When ThPb₂ (#129) is calculated with DFT (PBEsol) (remark: without LO-TO splitting), the ω_max(Γ) is 117 cm^-1.
When HfSiO₄ (#187) (biaxially strained by -4.5% in the (0001) plane) is calculated with DFT (PBEsol) (remark: without LO-TO splitting), the ω_max(Γ) is 1197 cm^-1. As measured, unstrained HfSiO4 (I41/amd) has a highest zone-centre phonon of 1018 cm⁻¹ (Raman spectroscopy).
When KCo₂Zn₉ (#191) is calculated with MACE-MPA-0 (machine-learned potential) (remark: without LO-TO splitting), the ω_max(Γ) is 294 cm^-1.
When w-InN (biaxially strained by -3.6% in the (112̄0) plane) is calculated with DFT (PBE) (remark: without LO-TO splitting), the ω_max(Γ) is 561 cm^-1. In experiments on InN (F-43m), the highest zone-centre phonon is 457 cm⁻¹ (film, Raman scattering).
When Ag₂PbSbI (#156) is calculated with rev-vdW-DF2 (remark: without LO-TO splitting), the ω_max(Γ) is 157 cm^-1.
We ran MACE-MPA-0+D3(BJ) (machine-learned potential) on SiS2-type BeCl₂ (biaxially strained by -2% in the (100) plane) (remark: without LO-TO splitting) and found that its ω_max(Γ) is 670 cm^-1.
When Sr3Hf2NbO9 (P-3m1) is calculated with SevenNet-0 (machine-learned potential) (remark: without LO-TO splitting), the ω_max(Γ) is 759 cm^-1.
We ran DFT (PBE) on Ag2ClBr (R-3m) (+3% biaxial strain in the (0001) plane, other dimensions held) (remark: without LO-TO splitting) and found that its ω_max(Γ) is 134 cm^-1.
When Ag₂Cu₃NiSn₂ (#6) is calculated with PET-OMat-S (machine-learned potential) (remark: without LO-TO splitting), the ω_max(Γ) is 197 cm^-1.
When InAg3O2 (R-3m) is calculated with MACE-MPA-0 (machine-learned potential) (remark: without LO-TO splitting), the ω_max(Γ) is 424 cm^-1.
When Ba₂CaTi₃O₉ (#35) is calculated with rigid-ion Morse (force field) (remark: doubtful; without LO-TO splitting), the ω_max(Γ) is 734 cm^-1.
When ordered Sn₁.₅Si₁.₅C (#156) is calculated with PET-OMat-S (machine-learned potential) (remark: without LO-TO splitting), the ω_max(Γ) is 799 cm^-1.
When Ba₂PSbO₆ (#225) is calculated with DFT (PBE) (remark: without LO-TO splitting), the ω_max(Γ) is 657 cm^-1.
We ran PBEsol+D3 on B1 CsF (biaxially strained by +1% in the (001) plane) (remark: without LO-TO splitting) and found that its ω_max(Γ) is 124 cm^-1. As measured, CsF (Fm-3m) has a highest zone-centre phonon of 127 cm⁻¹ (film, far-infrared transmission).
We ran MACE-MPA-0 (machine-learned potential) on WMoO6 (P4212) (remark: without LO-TO splitting) and found that its ω_max(Γ) is 1028 cm^-1.
We ran MACE-MPA-0 (machine-learned potential) on ordered Sn₀.₅Ge₀.₂₅Si₀.₂₅O₂ (#35) (biaxially strained by +1.5% in the (010) plane) (remark: without LO-TO splitting) and found that its ω_max(Γ) is 776 cm^-1.
When Mg₂PCl (#156) is calculated with PET-MAD-S 1.6 (machine-learned potential) (remark: without LO-TO splitting), the ω_max(Γ) is 352 cm^-1.
When MgGeO₂ (#129) is calculated with DFT-LDA (remark: doubtful; without LO-TO splitting), the ω_max(Γ) is 760 cm^-1.
When HfTi₂MoSi₄ (#25) is calculated with MACE-MPA-0 (machine-learned potential) (remark: without LO-TO splitting), the ω_max(Γ) is 362 cm^-1.
We ran PET-OMAD-S (machine-learned potential) on Ag₂Cd (#139) (+1.5% biaxial strain in (001), no Poisson relaxation) (remark: without LO-TO splitting) and found that its ω_max(Γ) is 128 cm^-1.
We ran DFT (PBEsol) on In₂GaSb₃ (#44) (ε_[100] = +3.6%, uniaxial) (remark: without LO-TO splitting) and found that its ω_max(Γ) is 203 cm^-1.
We ran PBE+D3(BJ) on In3GaSe3S (P3m1) (-1.5% biaxial strain in the (0001) plane) (remark: without LO-TO splitting) and found that its ω_max(Γ) is 284 cm^-1.
We ran SevenNet-l3i5 (machine-learned potential) on Ni₆GaSn (#187) (remark: without LO-TO splitting) and found that its ω_max(Γ) is 278 cm^-1.
When Os (#194) (+3% biaxial strain in (112̄0), no Poisson relaxation) is calculated with DFT (PBEsol) (remark: without LO-TO splitting), the ω_max(Γ) is 172 cm^-1.